{"formula": "V3Al2C2N3", "sg": "R3m", "case": "-3% biaxial strain in the (10-10) plane, other dimensions held", "xc": "r2SCAN meta-GGA", "calculated band gap [eV]": 0.0}
{"formula": "lithium hexafluorotitanate", "sg": "P42/mnm", "case": "+2.4% biaxial strain in the (100) plane, other dimensions held", "xc": "r2SCAN meta-GGA", "calculated band gap [eV]": 5.0}
{"formula": "Ba2InBi5", "sg": "I4mm", "case": "-1.2% uniaxial strain along [110]", "xc": "rev-vdW-DF2", "calculated band gap [eV]": 0.0}
{"formula": "HfZrTiSe6", "sg": "Cm", "xc": "HSE06+D3(BJ)", "calculated band gap [eV]": 0.7}
{"formula": "Ge2S3H2", "sg": "R-3", "xc": "evGW@r2SCAN", "calculated band gap [eV]": 5.2}
{"formula": "germanium tetrahydride", "sg": "P212121", "xc": "evGW0@PBEsol", "calculated band gap [eV]": 9.2}
{"formula": "CsLiGeF6", "sg": "P312", "xc": "r2SCAN meta-GGA", "calculated band gap [eV]": 7.1}
{"formula": "Cu3AsS4", "sg": "P-43m", "expt.": "Cu3AsS4 (Pmn21): band gap 1.24 eV", "xc": "BEEF-vdW", "calculated band gap [eV]": 0.0}
{"formula": "ZrSn2O6", "sg": "P-31m", "xc": "evGW0@PBEsol", "calculated band gap [eV]": 5.0}
{"formula": "ordered Pd5Se0.5S3.5", "sg": "P1", "case": "+2% uniaxial strain along [010]", "xc": "r2SCAN meta-GGA", "calculated band gap [eV]": 0.0}
{"formula": "Lu3ScGe4", "sg": "Cm", "case": "+1% biaxial strain in the (010) plane", "xc": "HSE06 hybrid DFT", "calculated band gap [eV]": 0.0}
{"formula": "Nb2PtAl3", "sg": "P63/mmc", "case": "on the lattice of Nb2NiAl3", "xc": "rev-vdW-DF2", "calculated band gap [eV]": 0.0}
{"formula": "full-Heusler MnPd2Sn", "xc": "DFT (PBEsol)", "calculated band gap [eV]": 0.0}
{"formula": "Cr2MoTe6", "sg": "C2/m", "case": "on the lattice of V2MoTe6", "xc": "HSE06 hybrid DFT", "remark": "doubtful", "calculated band gap [eV]": 0.0}
{"formula": "Li9Mg2CoO3", "sg": "P-3m1", "xc": "DFT (PBEsol)", "calculated band gap [eV]": 0.0}
{"formula": "C16H4Cl4P4", "sg": "P-1", "case": "at 1.5 GPa", "xc": "DFT-LDA", "calculated band gap [eV]": 0.0}
{"formula": "MgB2GeO6", "sg": "R-3", "xc": "DD-PBE0", "calculated band gap [eV]": 8.0}
{"formula": "carbon diselenide", "sg": "Cmce", "xc": "r2SCAN+rVV10", "calculated band gap [eV]": 2.0}
{"formula": "ordered In0.375Ga0.5Al0.125As", "sg": "Pm", "xc": "HSE06 hybrid DFT", "calculated band gap [eV]": 0.7}
{"formula": "Cu3AsCl3", "sg": "Pm", "xc": "HSE06 hybrid DFT", "calculated band gap [eV]": 0.0}
{"formula": "MgTaAg6", "sg": "P4/mmm", "xc": "HSE06 hybrid DFT", "calculated band gap [eV]": 0.0}
{"formula": "C26H10N4Te4", "sg": "P-1", "xc": "r2SCAN+rVV10", "remark": "doubtful: the gap is so narrow that the bands may be crossed or inverted", "calculated band gap [eV]": 0.1}
{"formula": "MnCoAl", "sg": "I4mm", "xc": "HSE06 hybrid DFT", "calculated band gap [eV]": 0.0}
{"formula": "Ag3C", "sg": "P6322", "xc": "HSE06 hybrid DFT", "calculated band gap [eV]": 0.0}
{"formula": "AuSbTe2", "sg": "Amm2", "xc": "HSE06 hybrid DFT", "calculated band gap [eV]": 0.0}
{"formula": "CaTiIrAl", "sg": "P-42m", "xc": "HSE12s", "calculated band gap [eV]": 0.4}
{"formula": "Nb6WPd", "sg": "I4/mmm", "xc": "HISS", "calculated band gap [eV]": 0.0}
{"formula": "Cu2HgAl2S5", "sg": "Cc", "xc": "r2SCAN meta-GGA", "calculated band gap [eV]": 0.6}
{"formula": "GePb3", "sg": "Pmmn", "xc": "r2SCAN meta-GGA", "calculated band gap [eV]": 0.0}
{"formula": "Hf3Ru2Ni", "sg": "P4/mmm", "xc": "AM05", "calculated band gap [eV]": 0.0}
{"formula": "cadmium indate", "sg": "P-42m", "xc": "TM", "calculated band gap [eV]": 0.7}
{"formula": "ordered Hf1.5Ti0.5Pt3", "sg": "Amm2", "xc": "DFT (PBEsol)", "calculated band gap [eV]": 0.0}